DFT results

Q: What does MEAM (force field) give for Ni2MnFe (#5)?
A: The volume is 11.6 Å³ per atom.

Task: estimate the r2SCAN+D3(BJ) result for AlGa5Te6 (#8).
Answer: volume 30.6 Å³ per atom

Q: What does BLYP give for CsRbAgP (#40)?
A: The volume is 36.4 Å³ per atom.

Q: What does SevenNet-l3i5 (machine-learned potential) give for W2Mo8AlNi (P-1)?
A: The volume is 15.6 Å³ per atom.

Q: What does PBEsol give for LuCuAl (P-62m)?
A: The volume is 17.5 Å³ per atom.

Task: estimate the PET-OMat-S (machine-learned potential) result for Ti2TaNbC3 (#160).
Answer: volume 12.1 Å³ per atom

Q: What does MACE-MPA-0 (machine-learned potential) give for HfGa2 (#65)?
A: The volume is 17.6 Å³ per atom.
Experiment gives HfGa2 (I41/amd) a volume of 17.36 Å³/atom (diffraction).

Q: What does r2SCAN give for TaPbS2 (Cmcm)?
A: The volume is 21.9 Å³ per atom.

Task: estimate the PET-OMat-S (machine-learned potential) result for V3Si5Ge (#5).
Answer: volume 13.1 Å³ per atom

Q: What does HSE06 give for ordered Ta0.5Nb2.5W2Mo2 (#38)?
A: The volume is 16.4 Å³ per atom.

Task: estimate the PET-OMAD-S+D3(BJ) (machine-learned potential) result for ordered GaSe0.5S0.5 (#164).
Answer: volume 21.5 Å³ per atom

Q: What does MACE-MPA-0 (machine-learned potential) give for Fe2Co2Al (#166)?
A: The volume is 11.7 Å³ per atom.

Q: What does MEAM (force field) give for FeCo8Ni3 (#162)?
A: The volume is 11.1 Å³ per atom.

Task: estimate the PBEsol result for Sr3SSe2 (Immm).
Answer: volume 28.8 Å³ per atom

Task: estimate the PET-MAD-S 1.6 (machine-learned potential) result for La2Os4Ga3CuC2 (#107).
Answer: volume 15.9 Å³ per atom

Q: What does r2SCAN give for SrPbH6 (#148)?
A: The volume is 11.9 Å³ per atom.

Task: estimate the r2SCAN result for K2Po (#225).
Answer: volume 48.7 Å³ per atom

Task: estimate the HSE06 result for ordered NaIn0.5Ga0.5S2 (#82).
Answer: volume 25.0 Å³ per atom

Task: estimate the PET-OMAD-S (machine-learned potential) result for CaLaPt4In2 (#187).
Answer: volume 20.8 Å³ per atom

Task: estimate the PET-OMAD-S (machine-learned potential) result for Sr2LaAl2Ge4 (C2/m).
Answer: volume 23.1 Å³ per atom

Task: estimate the SevenNet-l3i5 (machine-learned potential) result for BaAgF5 (#2).
Answer: volume 17.4 Å³ per atom

Q: What does PBEsol give for YAgTe2 (P-421m)?
A: The volume is 28.0 Å³ per atom.

Task: estimate the SevenNet-0 (machine-learned potential) result for SrTiN2 (P4/nmm).
Answer: volume 14.8 Å³ per atom

Task: estimate the r2SCAN result for CaCuO2 (#65).
Answer: volume 12.0 Å³ per atom